First-principles data

Task: estimate the PBE result for hexagonal rubidium carbide RbC₈ (No. 191) (-3% biaxial strain in the (0001) plane).
Answer: unit-cell edge length a 4.823 angstrom and average nearest-neighbor distance 1.621 angstrom

Q: What does PW91 give for tetragonal tantalum oxide Ta₂O₅ (No. 139)?
A: The calculated minimum direct band gap is 1.679 eV.
In experiments on Ta2O5 (Amm2), the band gap is 4.0 eV (powder, diffuse reflectance).

Task: estimate the PW91 result for orthorhombic Ag-Cu-Sn compound Ag₅CuSn₂ (No. 25) (-0.5% uniaxial strain along [010]).
Answer: DOS within ~0.2 eV of EF 0.286 states/eV per atom

Q: What does r2SCAN give for zincblende GaP?
A: The mean clamped-ion dielectric constant is 9.364, the long-wavelength refractive index n∞ averaged over polarisation directions is 3.060 and the extraordinary minus ordinary refractive index is 0.000.
Experimentally, it has an electronic permittivity of 9.08 and a refractive index of 3.2 (sphalerite).

Q: What does PBEsol give for tetragonal lithium lanthanum zirconium selenide Li₂La₂Zr₃Se₁₀ (No. 139) (at 4 GPa) (remark: doubtful)?
A: The DOS within ~0.4 eV of EF is 0.098 states/eV per atom.

Task: estimate the LDA result for hexagonal Li-Mg compound LiMg₂ (No. 189).
Answer: calculated bandgap energy 0.00 eV

Q: What does PBEsol give for orthorhombic copper nickel indium antimonide Cu₃Ni₃In₂Sb₂ (No. 25)?
A: The DOS within ~0.2 eV of EF is 0.371 states/eV per atom.

Task: estimate the WC result for trigonal gallium aluminum phosphide GaAl₂P₃ (No. 156) (on the lattice of GaAl2As3).
Answer: calculated bandgap energy 1.36 eV